Simulation summary

Task: estimate the GGA-PBEsol result for tetragonal YInOTe₂ (P4/nmm) (remark: without LO-TO splitting).
Answer: ω_max(Γ) 499 cm-1

Task: estimate the MACE-MPA-0 (machine-learned potential) result for tetragonal Ir₂Si₃ (P4̄c2).
Answer: cell volume per atom 14.1 Å³/atom

Task: estimate the PET-MAD-S 1.6 (machine-learned potential) result for monoclinic Ga₅AlN₃As₃ (Cm).
Answer: ΔHf -0.36 eV/atom

Q: What does HSE give for Ta2Nb2CN (P3m1) (remark: doubtful: it includes the strain energy of another functional's geometry)?
A: The ΔHf is -0.85 eV/atom.

Task: estimate the PET-OMAD-S (machine-learned potential) result for Ti2NbMo5 (P4/mmm).
Answer: cell volume per atom 15.5 Å³/atom

Task: estimate the HSE result for tetragonal LaAu₄In₂ (I4/mmm).
Answer: computed VBM–CBM gap 0.00 eV

Q: What does r²SCAN give for tetragonal LuVNO (P4/mmm) (+1.5% biaxial strain in the (001) plane)?
A: The net magnetization is 0.00 μB per atom.

Task: estimate the r²SCAN-L result for cubic TiCu₇ (Fm3̄m).
Answer: average DOS within approximately ±0.2 eV of the Fermi level 0.696 states/eV per atom, spin polarization near EF 57.82 % and maximum local spin moment 0.570 Bohr magnetons

Q: What does r²SCAN give for Cr2FeN (P63/mmc)?
A: The average DOS within approximately ±0.2 eV of the Fermi level is 0.937 states/eV per atom, the arithmetic mean of the Voigt and Reuss shear moduli is 133.6 GPa, the Young's modulus (Voigt–Reuss–Hill average) is 348.8 GPa, the elastic modulus C11 is 500.2 GPa, the elastic modulus C12 is 160.8 GPa and the elastic modulus C13 is 201.5 GPa.

Q: What does rev-vdW-DF2 give for trigonal Mo₃Sn₂S₃Se₇ (P3m1)?
A: The ΔHf is -0.36 eV/atom.

Q: What does GGA-PBEsol give for PtTe2 (Pa-3)?
A: The polycrystalline P-wave velocity is 3.746 km s⁻¹, the polycrystalline transverse sound velocity is 1.687 km s⁻¹ and the Debye temperature derived from elastic moduli is 196.7 K.

Q: What does PET-OMat-S (machine-learned potential) give for wurtzite-derived beta-CuGaO₂ (-0.8% uniaxial strain along [001])?
A: The cell volume per atom is 12.3 Å³/atom.
Experimentally, unstrained CuGaO2 (Pna21) has a volume of 11.90 Å³/atom (293 K, diffraction).

Q: What does r²SCAN give for monoclinic InB₃As₄ (Cm)?
A: The calculated density is 4.105 g cm⁻³, the mean nearest-neighbour distance is 2.045 Å, the unit cell dimension a is 9.006 Å, the lattice constant b is 3.365 Å, the lattice parameter c is 12.63 Å and the conventional unit cell angle β is 109.2 deg.

Task: estimate the HSE06+D3 result for C6H4INO2 (P-1) (at 1.5 GPa).
Answer: computed VBM–CBM gap 3.37 eV

Q: What does GGA-PBEsol give for cubic Cs₃RbF₄ (Im3̄m)?
A: The lowest zone-center optical phonon frequency (negative if imaginary) is -42.02 cm-1, the mean high-frequency relative permittivity is 2.648, the static refractive index n(0) averaged over directions is 1.627 and the double refraction (ne − no) is 0.000.

Q: What does MN15-L give for trigonal Si₉C₇ (P3m1) (remark: doubtful: the cell's symmetry or starting geometry may have kept it from a lower structure)?
A: The average DOS within approximately ±0.4 eV of the Fermi level is 0.175 states/eV per atom.

Task: estimate the rMGGAC result for hexagonal Mn₃PbGe₂ (P6/mmm).
Answer: net magnetization 1.32 μB per atom

Task: estimate the rigid-ion Morse (force field) result for SrMg4O5 (C2/m).
Answer: cell volume per atom 11.3 Å³/atom

Q: What does r²SCAN give for AgCuCl6 (R-3) (at 4.5 GPa)?
A: The average DOS within approximately ±0.2 eV of the Fermi level is 0.834 states/eV per atom.

Task: estimate the r²SCAN+rVV10 result for tetragonal TiFe₂Cd (P4/mmm) (remark: doubtful).
Answer: ΔHf 0.09 eV/atom

Q: What does GGA-PBEsol give for orthorhombic PbCdSn₂S₄ (Imma) (on the lattice of PbCdSn2Se4)?
A: The computed VBM–CBM gap is 0.00 eV.

Q: What does rVV10 give for C2N2Se (Pbca) (on the lattice of C2N2S)?
A: The me* is 1.27 m₀.

Task: estimate the GGA-PBEsol result for NdNiAl2 (Cmcm) (-1% uniaxial strain along [001]) (remark: doubtful: the run may have ended in a false, metastable or unconverged electronic or spin state).
Answer: net magnetization 0.91 μB per atom

Q: What does HSE give for Na4LiI5 (R-3m) (+2% biaxial strain in the (11-20) plane, other dimensions held)?
A: The computed VBM–CBM gap is 4.56 eV.